Computed values

formula, symmetry, system, experimental value, theory, remark, result
NaAgSc2TeSe3, Pmmm, -, -, LDA, -, electronic DOS in a window of about ±0.4 eV centered on the Fermi energy 0.258 states/eV per atom
hexagonal NbWSe₄, "P6̄m2, no. 187", "neutral H at an interstitial site, 24-atom host supercell", -, r2SCAN, -, electronic DOS in a window of about ±0.4 eV centered on the Fermi energy 0.287 states/eV per atom
tetragonal germanium diselenide, "I4̄2d, no. 122", "(110) slab, thickness t = 8.5 Å", -, LDA, doubtful: it includes the strain energy of another functional's geometry, γ_surf 0.62 J m-2
trigonal ordered Cd₀.₅Hg₀.₅Te, "P3m1, no. 156", "substitutional Al impurity at the Hg site, site fraction 1/9", -, LDA, doubtful, substitution energy -0.09 eV
orthorhombic MgZn₂Se₃, "Imm2, no. 44", "(010) slab, thickness t = 12.2 Å", -, MACE-MPA-0 (machine-learned potential), -, γ_surf 0.29 J m-2
wurtzite aluminum arsenide, "P6₃mc, no. 186", -, AlAs (F-43m): density = 3.729 g/cm³ (300 K), PBEsol, -, unit-cell edge length a 4.008 Å; c-axis lattice parameter 6.587 Å; calculated density 3.693 g/cm3; average nearest-neighbor distance 2.457 Å; avg. distance from As to its 4 NNs 2.460 Å
tetradymite-type Sb₂SeTe₂, "R3̄m, no. 166", "two-dimensional structure, 1-layer", -, LDA, -, VBM depth below vacuum 4.98 eV
rhombohedral CaZrNP, "R3m, no. 160", "(112̄0) slab, thickness t = 3.5 Å", -, PET-OMat-S (machine-learned potential), -, γ_surf 0.73 J m-2
cuprite (copper(I) oxide), -, -, "band gap = 2.17 eV (300 K, direct)", HSEsol, -, calculated lowest direct bandgap 2.115 eV
monoclinic BiSbSeTe₂, "Cm, no. 8", -, -, PBE+D3(BJ), -, unit-cell edge length a 7.356 Å; cell parameter along the b axis 4.247 Å; c-axis lattice parameter 19.77 Å
indium antimonide, -, "(110)-oriented film, around 11 angstroms thick, outermost antimony swapped out for phosphorus", -, PBE, -, electron affinity χ 4.32 eV
trigonal GeSSe, "P3m1, no. 156", "two-dimensional structure, 3-layer-thick film", -, PBE+D3(BJ), -, energy of cleavage 0.38 J m-2
trigonal NbWSe₃Te, "P3m1, no. 156", "substitutional I impurity at the Se site (site 2 of 3), site fraction 1/12", -, optB88-vdW, "doubtful: the average over energy may be far from the value at the Fermi level itself, and can even change the other way", electronic DOS in a window of about ±0.4 eV centered on the Fermi energy 0.347 states/eV per atom
hexagonal Gd2O3, P-3m1, "(0001) surface, 5.8 Å film", -, PBEsol, -, γ_surf 0.87 J m-2
Rb2AgInCl6 double perovskite, Fm-3m, -, -, r2SCAN, doubtful: it includes the strain energy of another functional's geometry, heat of formation -1.63 eV atom⁻¹
trigonal PdCo₂Si₆, "P3̄m1, no. 164", "(101̄0) slab, thickness t = 9.8 Å", -, r2SCAN, doubtful, electronic DOS in a window of about ±0.2 eV centered on the Fermi energy 0.394 states/eV per atom
rock-salt magnesium oxide, -, "substitutional P impurity at the O site, site fraction 1/16", undoped MgO (Fm-3m): band gap = 7.8 eV (direct), HSEsol, -, calculated widest band gap in the vicinity of the Fermi level 3.889 eV; calculated HOMO-LUMO energy gap ΔEHL 0.000 eV; net spin magnetic moment per cell 1 μB; highest spin moment of any atom 0.326 μB
rhombohedral ordered Mg₀.₅Cd₀.₅Te, "R3m, no. 160", -, -, HSE06@PBE, -, calculated band-gap energy 2.02 eV
h-TiAl₂, -, -, volume = 16.09 Å³/atom (diffraction), PBEsol, -, atomic volume 15.6 A^3/atom
anatase (titanium dioxide), -, -, "volume = 11.37 Å³/atom (298 K, diffraction)", r2SCAN+rVV10, -, atomic volume 11.3 A^3/atom
orthorhombic ordered Sn₀.₅Si₀.₅O₂, "P2₁2₁2, no. 18", "(010) slab, thickness t = 7.4 Å", -, SevenNet-0 (machine-learned potential), -, γ_surf 0.79 J m-2
tetragonal CaMgF₄, "P4/mmm, no. 123", -, -, PET-OMAD-S (machine-learned potential), doubtful: the cell and its end members may not have kept one structure, mixing enthalpy with respect to Fm3̄m CaF₂ and Fm3̄m MgF₂ 38.31 meV/atom
monoclinic RuIr₃O₈, "C2/m, no. 12", "substitutional N impurity at the O site (site 3 of 3), 12.5% N doping", -, PBEsol, -, electronic DOS in a window of about ±0.4 eV centered on the Fermi energy 0.451 states/eV per atom
trigonal LiAg₂, "P3̄m1, no. 164", -, -, PBE, -, electronic DOS in a window of about ±0.2 eV centered on the Fermi energy 0.290 states/eV per atom; average Fermi velocity 10.94 10⁵ m/s; arithmetic mean of the Voigt and Reuss shear moduli 20.38 GPa; Young's modulus (Voigt–Reuss–Hill average) 54.90 GPa; C11 103.1 GPa; C12 51.75 GPa